B2 iron rhodium (Pm3̄m, cubic), ε_biax = -3% in the (001) plane; PET-OMat-S (machine-learned potential); volume: 13.4 Å³ per atom [experiment: unstrained FeRh (Pm-3m): volume = 13.41 Å³/atom (diffraction)]
platinum disulfide (PtS₂) (Pa3̄, cubic); DFT (r2SCAN); density of states within about 0.4 eV of the Fermi level: 0.613 states/eV per atom